| Compound | Symmetry | Case | lab value | Functional | Remark | Result |
|---|---|---|---|---|---|---|
| BePbSTe | R3m | +1.2% uniaxial strain along [11-20] | - | rev-vdW-DF2 | - | mean transverse strain -0.564 % |
| GaN | - | biaxially strained by +1.2% in the (11-20) plane | unstrained GaN (2H, P63mc): band gap = 3.4 eV | PBE0@PBE | - | calculated band gap 3.34 eV |
| MgCd₃Zn₂S₆ | P3m1, trigonal | - | - | PET-OMat-S (machine-learned potential) | - | bulk modulus 57 GPa |
| Ru₃AuAlB₇ | Pm, monoclinic | biaxially strained by -1% in the (001) plane | - | DFT-PBE | - | density of states within about 0.4 eV of the Fermi level 0.265 states/eV per atom |
| MgZn₇O₈ | R3m, rhombohedral | biaxially strained by -0.5% in the (10-10) plane | - | PET-OMAD-S (machine-learned potential) | - | energy relative to the unstrained cell 0.323 meV/atom; mean in-plane stress, positive in tension -0.891 GPa |
| ZrMo₂O₈ | P-3m1, trigonal | biaxially strained by +1.5% in the (0001) plane | unstrained ZrMo2O8 (C2/c): volume = 13.00 Å³/atom (diffraction) | PBE+D3(BJ) | - | volume 15.7 Å³ per atom |
| CdPb₅O₆ | - | sheet, +1% in-plane uniaxial strain perpendicular to the shortest lattice vector, other dimensions fixed | - | DFT-PBEsol | - | mean distance to the nearest neighbour 2.253 Å; height between the outermost atoms 2.473 Å; shortest distance from Pb to its first shell of neighbours 2.277 Å; longest distance from Pb to its first shell of neighbours 2.375 Å |
| InAlO₃ | P6₃/mmc, hexagonal | biaxially strained by -1% in the (0001) plane | - | DFT-PBEsol | - | hole mass (harmonic mean over directions) 1.529 m_e; energy relative to the unstrained cell 2.350 meV/atom; mean in-plane stress, positive in tension -3.475 GPa |
| SnHgSTe | Pmm2 | - | - | DFT-r2SCAN | - | density 7.022 g/cm³; mean distance to the nearest neighbour 2.746 Å; lattice constant a 4.380 Å; lattice constant b 5.566 Å; lattice constant c 4.647 Å; mean distance from the Sn site to its 6 nearest neighbours 3.060 Å |
| InGa₃As₄ | P-4m2, tetragonal | - | In0.25Ga0.75As (alloy, F-43m): band gap = 1.18 eV (film, strained on GaAs, optical measurement) | PBE0 | - | calculated smallest direct gap 1.689 eV |
| LaB₂ | P6/mmm, hexagonal | +3% biaxial strain parallel to (11-20), zero out-of-plane strain | - | DFT-PBE | - | lowest optical phonon at the zone centre (negative if imaginary) 249.8 cm⁻¹ |
| NaLi₂Sc₃N₃Cl₃ | Cm, monoclinic | +2.4% biaxial strain parallel to (010), zero out-of-plane strain | - | DFT-PBEsol | doubtful | hole mass (harmonic mean over directions) 4.510 m_e |
| HfZrC₂ | R-3m, rhombohedral | sheared by +4.5% between the [1-100] and [0001] axes | - | PET-OMAD-S (machine-learned potential) | - | energy relative to the unstrained cell 14.30 meV/atom; shear stress 8.437 GPa |
| WMo₃Se₈ | P-6m2, hexagonal | sheared by +4.5% between the [0001] and [11-20] axes | - | PET-MAD-S 1.6+D3(BJ) (machine-learned potential) | - | energy relative to the unstrained cell 1.115 meV/atom; shear stress 0.139 GPa |
| Ga₄SeS₃ | P3m1, trigonal | - | - | DFT (LDA) | - | hole mass (harmonic mean over directions) 0.309 m_e |
| MnGaS₂I | P2/m, monoclinic | at the lattice parameters of MnGaSe₂I | - | DFT-PBE | - | largest spin moment on one atom 4.444 μB |
| CaSnO₃ | Pm-3m, cubic | at the lattice parameters of SrSnO₃ | - | DFT-PBEsol | doubtful | hole mass (harmonic mean over directions) 1.017 m_e |
| Sr₂RuSnO₆ | I4/m, tetragonal | under 2.5 GPa | - | DFT-PBEsol | - | lattice constant a 5.549 Å; lattice constant c 8.077 Å; density 6.558 g/cm³; mean distance to the nearest neighbour 2.096 Å |
| MgLaLuO4 | I4mm | at 12 GPa | - | HSE06@PBE | - | calculated smallest direct gap 4.751 eV |
| tetragonal SrHfO₃ | - | +4.5% biaxial strain parallel to (001), zero out-of-plane strain | unstrained SrHfO3 (cubic perovskite, Pm-3m): band gap = 6.1 eV | DFT-PBEsol | - | calculated band gap 3.70 eV |
| tetragonal La₂CoO₄ | I4/mmm, tetragonal | - | - | DFT-PBEsol | - | density 6.830 g/cm³; mean distance to the nearest neighbour 2.175 Å; lattice constant a 3.908 Å; lattice constant c 12.76 Å; mean distance from the Co site to its 4 nearest neighbours 1.954 Å |
| Y₂Ga₃N₅ | I4/mmm, tetragonal | - | - | DFT-r2SCAN | without LO-TO splitting | highest zone-center phonon 807 cm⁻¹ |
| Ti₂TaPd₃Ge₃ | Amm2, orthorhombic | biaxially strained by +1.5% in the (100) plane | - | DFT-PBE | - | volume 16.1 Å³ per atom |
| Au₄In₃Sn | Pmm2, orthorhombic | -3.6% uniaxial strain parallel to [001] | - | CHGNet 0.3.0 (machine-learned potential) | - | volume 22.4 Å³ per atom |